[PBE] V2TaNbO8 (Immm), spins alternating (110) planes: maximum site-projected spin moment = 1.569 μ_B, energy relative to the ferromagnetically initialized configuration = 101.5 meV per V atom
[r2SCAN] ZnSnP2 (I-42d), on the lattice of ZnGeP2: conduction-band effective mass = 0.33 m_0
[PBEsol] Bi5SbSeTe8, 2D sheet: conduction-band effective mass = 0.09 m_0
[PBEsol] Mg3As2 (P-3m1), on the lattice of Mg3Sb2: nearest-neighbor distance averaged over all atoms = 2.835 Å, mean distance d_avg of the 7 nearest atoms from the As site = 2.942 Å
[PBE] Ti2CoNi3Si6 (Amm2), ε_[001] = +2%, uniaxial: cell volume per atom = 14.1 Å³ per atom
[PW91] Ba2LaIrO6 (R-3), biaxial ε∥ = +2.4%, (0001) plane: computed band-gap energy = 0.00 eV
[r2SCAN] Ba2TiSnO6 (Amm2), ε_[001] = +2%, uniaxial: ΔE vs. the undeformed cell = 3.067 meV atom⁻¹, σ_uniaxial (tensile > 0) = 3.886 GPa
[rSCAN] Co7NiSi8 (R3), biaxial ε∥ = +1.5%, (0001) plane: cell volume per atom = 10.8 Å³ per atom
[WC] δ′-dititanium nitride, biaxial ε∥ = -1.6%, (001) plane: computed band-gap energy = 0.00 eV
[PBEsol0] wurtzite aluminum arsenide (P63mc): computed band-gap energy = 3.04 eV [experiment: AlAs (F-43m): band gap 2.16 eV]
[PBEsol] M-YTaO4 (C2/c): min. optical phonon freq. at Γ (imag. as negative) = 115.5 cm-1
[PET-OMat-S (machine-learned potential)] ordered Ba0.5Ca0.5Si2 (P-3m1), lattice fixed to that of BaSrSi4: min. optical phonon freq. at Γ (imag. as negative) = 87.51 cm-1